Sn2O (#164) by HSE => calculated band gap 0.00 eV
InAl3N3As (R3m) by HSE12s+SOC => calculated band gap 0.00 eV
GaAsO4 (#65) by r²SCAN (remark: doubtful: two programs disagree under PBEsol) => calculated band gap 1.58 eV
Be4TeO3 (#215) by WC => calculated band gap 0.00 eV
Ti6Se5O (#189) by PBEsol+DMFT => calculated band gap 0.00 eV
Sr3PbO4 (#221), same cell size and shape as Sr3CaO4 by TASK => calculated band gap 2.44 eV
CaSnS2 (P4/mmm), +3% biaxial strain in the (001) plane, other dimensions held by r²SCAN => calculated band gap 0.00 eV
tetragonal zircon BiVO4 (#141) by HSE => calculated band gap 3.86 eV
CdSnS3 (R-3), on the lattice of ZnSnS3 by HSE06+D3(BJ) => calculated band gap 2.07 eV
zircon ScVO4, at 6 gigapascals by HISS => calculated band gap 5.11 eV [measured: ScVO4 (I41/amd) at ambient pressure: optical gap = 3.49 eV (77 K, lowest band of the luminescence excitation spectrum)]
KSr3Zn2 (#99) by BEEF-vdW => calculated band gap 0.00 eV
InAl2N3 (#156), uniaxial [0001] strain of +3%, laterally clamped by HSE => calculated band gap 2.01 eV
SrCaSc4O8 (#216), (110) in-plane biaxial strain of +2.25% by HSE => calculated band gap 5.35 eV
B1 NaBr, -1% strain applied along the [110] axis by HSE06@PBE => calculated band gap 5.30 eV [measured: unstrained NaBr (NaCl structure, Fm-3m): band gap = 7.5 eV]
MgCdSSe (#160), (0001) in-plane biaxial strain of -2.25% by HSE => calculated band gap 2.25 eV
MgAgSn (#194) by HSE (remark: doubtful: it relaxed to a cell whose proportions differ from the given one's by over 8%) => calculated band gap 0.00 eV